Calculated properties

Calculations on a 2D sheet of BiSbTe₃ (uniaxially strained in-plane by +1.5%, normal to a shortest lattice vector) with DFT (PBEsol) yield a strain energy E_s of 1.102 meV/atom and a uniaxial stress as force per unit width (positive for tension) of 0.821 N/m.

With PET-OMAD-S (machine-learned potential), we obtain for GaAl₂N₂P in P2₁, No. 4 (+3% [100] uniaxial strain, lateral dimensions fixed) a strain energy E_s of 9.668 meV/atom and a uniaxial stress (+ tensile, − compressive) of 7.653 GPa.

Calculations on SiO₂ in P6₂22, No. 180 (at 5 gigapascals) with DFT (PBEsol) yield a calculated direct band gap of 5.785 eV. When SiO2 (P42/mnm) at ambient pressure is measured, the optical gap is 8.75 eV (single crystal, 290 K, optical absorption threshold).

With rev-vdW-DF2, we obtain for CaSnCl4 in P4/nmm (at 2 GPa) a calculated electronic band gap of 2.7 eV.

With DFT (PBE), we obtain for PbCO4 in I41md a heat of formation of -0.9 eV atom⁻¹.

Calculations on the molybdenum nitride MoN in F4̄3m, No. 216 with PBE+D3(BJ) yield a DOS near E_F (about ±0.2 eV) of 1.033 states/eV per atom, a Fermi velocity averaged over the Fermi surface of 3.883 10⁵ m/s and an energy difference ΔE with respect to the P63mc phase of 436.4 meV/atom.

With MACE-MPA-0 (machine-learned potential), we obtain for otavite (CdCO₃) an atomic volume of 12 Å^3/atom. Experimentally, it has a volume of 11.39 Å³/atom (diffraction).

Calculations on Gd5Si3C in P63/mcm with PBE+U yield a total magnetic moment per atom of 4.0 μB per atom.